Calculated properties

Task: estimate the revPBE+D3 result for Ruddlesden-Popper Sr2TiO4 (space group I4/mmm).
Answer: clamped-ion dielectric permittivity ε(∞) 4.95
In the lab, Sr2TiO4 (I4/mmm) shows an electronic permittivity of 4.5 (powder, infrared reflectivity fit).

Task: estimate the r2SCANh result for BaLa2ZnO5 (space group I4/mcm).
Answer: clamped-ion dielectric permittivity ε(∞) 4.22

Q: What does DFT-PBEsol give for ZnSe (r2SCAN-optimized structure) (remark: on the structure from r²SCAN)?
A: The clamped-ion dielectric permittivity ε(∞) is 7.49.
Experimentally, it has an electronic permittivity of 5.7.

Q: What does DFT-PBEsol give for perovskite KZnF3 (r2SCAN-optimized structure) (remark: on the structure from r²SCAN)?
A: The clamped-ion dielectric permittivity ε(∞) is 2.43.
As measured, it has an electronic permittivity of 2.34 (cubic perovskite).

Task: estimate the revPBE+D3 result for niter (KNO3).
Answer: clamped-ion dielectric permittivity ε(∞) 2.05

Q: What does r2SCANh give for BaHo2ZnO5 (space group Pnma)?
A: The clamped-ion dielectric permittivity ε(∞) is 4.03.

Task: estimate the HSEsol result for tetragonal BaMoO4.
Answer: clamped-ion dielectric permittivity ε(∞) 3.32

Q: What does r2SCAN with independent particles and HSE06's gap give for cristobalite-type BPO4 (space group I-4) (r2SCAN-optimized structure)?
A: The clamped-ion dielectric permittivity ε(∞) is 2.48.
Measurements on it find an electronic permittivity of 2.7 (tetragonal I-4, single crystal, in the basal plane, 300 K, FTIR reflectivity).